Calculated properties

CoCuAl2 (I4/mmm) was studied in TASK, where its reflectance at 589 nm equals 41.54 %, its refractive index at 589 nm equals 2.535, its extinction coefficient at 589 nm equals 2.202, its refractive index at 193 nm equals 1.653 and its extinction coefficient at 193 nm equals 2.311.
WCo3Si5 (I-4m2) was studied in SCAN+rVV10, where its density of states within about 0.2 eV of the Fermi level equals 0.260 states/eV per atom.
When In2Si2O7 (C2/m) is measured, the volume is 11.89 Å³/atom (300 K, diffraction). Within TPSS, thortveitite-type In2Si2O7 is found to have a volume of 12.3 Å³/atom.
When unstrained Mo3Si (cubic, Pm-3n) is measured, the density is 8.97 g/cm³ (theoretical density). Within r2SCAN, A15 Mo3Si (Pm-3n) (ε_biax = +3% in the (001) plane) is found to have a density of 8.596 g/cm³, a mean distance to the nearest neighbour of 2.535 Å, a shortest distance from Si to its first shell of neighbours of 2.713 Å, a longest distance from Si to its first shell of neighbours of 2.818 Å and a strain normal to the (001) plane of -1.612 %.
In experiments on FeCo (Pm-3m), the volume is 11.66 Å³/atom (diffraction). FeCo (R-3m) was studied in SevenNet-l3i5 (machine-learned potential), where its volume equals 11.0 Å³/atom.
Hf4AgIn3 (I4/mmm) was studied in LDA, where its density of states within about 0.2 eV of the Fermi level equals 0.784 states/eV per atom.
Hf2Ta7C6 (P1) was studied in PET-OMAD-S (machine-learned potential), where its shear modulus (Hill average) equals 127.1 GPa, its Young's modulus (Hill average) equals 322.5 GPa, its Poisson's ratio (Hill average) equals 0.269, its longitudinal speed of sound in a polycrystal equals 5.253 km/s, its transverse speed of sound in a polycrystal equals 2.953 km/s and its elastic Debye temperature equals 417.3 K.
As measured, unstrained Mg2Ge (Fm-3m) has a band gap of 0.57 eV. Within WC, antifluorite Mg2Ge (Fm-3m) (+2% biaxial strain in the (111) plane) is found to have a calculated band gap of 0.00 eV.
When CaMnO3 (perovskite, Pnma) is measured, the ordered moment is 2.6 μB (for Mn, neutron diffraction). cubic CaMnO3 was studied in HSE06 (remark: not the ground state), where its largest spin moment on one atom equals 2.603 μB.
Within evGW0@PBEsol, SnBrI (Pnma) (ε_biax = +1.5% in the (001) plane) is found to have a calculated smallest direct gap of 3.442 eV.
Within AM05, A15 Mo3Pt (under an applied pressure of 10 GPa) is found to have a density of states within about 0.2 eV of the Fermi level of 0.960 states/eV per atom.
Within r2SCAN, MgBeHg2Te4 (P3m1) is found to have an elastic Debye temperature of 165.5 K.